Calculated properties

When InPS$_4$ (I-4) (+1.5% strain applied along the [001] axis) is calculated with r2SCAN meta-GGA, the mean atomic volume is 24.9 Å³/atom. Measurements on unstrained InPS4 (I-4) find a volume of 23.87 Å³/atom (diffraction).

We ran DFT (PBEsol) on Cu2ScAlSe4 (I-42m) (+1.5% biaxial strain in the (001) plane, other dimensions held) and found that its computed E$_{gap}$ is 1.12 eV.